First-principles data

compound, symmetry, case, theory, remark, theoretical E_gap [eV], experiment
CaAl2ThO6, No. 11, -, r²SCAN, -, 5.0, -
SmCo2N2, No. 139, -, r²SCAN, 4f levels left out, 0.0, -
B2S3 (diboron trisulfide), No. 167, -, r²SCAN, -, 1.7, B2S3 (phase not stated): band gap 3.7 eV
Cs3Sn2Br7, No. 139, -, HSE06, -, 1.3, -
Au3NbSe4, No. 215, -, r²SCAN+rVV10, -, 0.7, -
WSCl4 (tungsten sulfide tetrachloride), No. 79, -, HSE06, -, 2.9, -
Ba5Te4I6, No. 85, -, r²SCAN+rVV10, -, 0.7, -
PbHfO3, Amm2, -, HSE06, -, 3.2, "PbHfO3 (perovskite, Pbam): band gap 3.4 eV (optical measurement)"
Pa2SnO6, No. 162, -, HSE06, -, 3.2, -
Tl2V4O10(TeO3), No. 1, -, HSE06, -, 2.8, -
Th3ScPb3Bi, Cm, -, PBEsol, -, 0.0, -
NaNb3O8 (sodium triniobate), No. 8, -, DD-r²SCANH with spin-orbit coupling, -, 4.0, -
CsTaB2O6, Cm, -, HSE06, -, 5.0, -
Heusler LuNi2Sn, -, -, r²SCAN, -, 0.0, -
Ba2HgWO6, No. 121, -, HSE06, -, 3.9, -
AgI (silver(I) iodide), No. 160, -, HSE06, -, 2.0, AgI (cubic): band gap 2.8 eV
Mg2TiO4 (dimagnesium titanate), No. 160, -, HSE06, -, 4.5, -
Na2Li2SrP2, No. 166, -, G0W0 with spin-orbit coupling, -, 2.3, -
LuMnC2, No. 194, NM calculation, r²SCAN, -, 0.0, -
SrLaBr5, No. 14, -, DD-r²SCANH with spin-orbit coupling, -, 5.8, -
RbTl2F3, No. 139, -, HSE06, -, 3.7, -
TiGe2O6, No. 162, NM calculation, r²SCAN+rVV10, -, 2.6, -
CdTeO4 (cadmium tellurate), No. 13, -, HSE06, -, 2.5, -
LiBeH2(BH4), No. 1, -, PBE, -, 4.5, -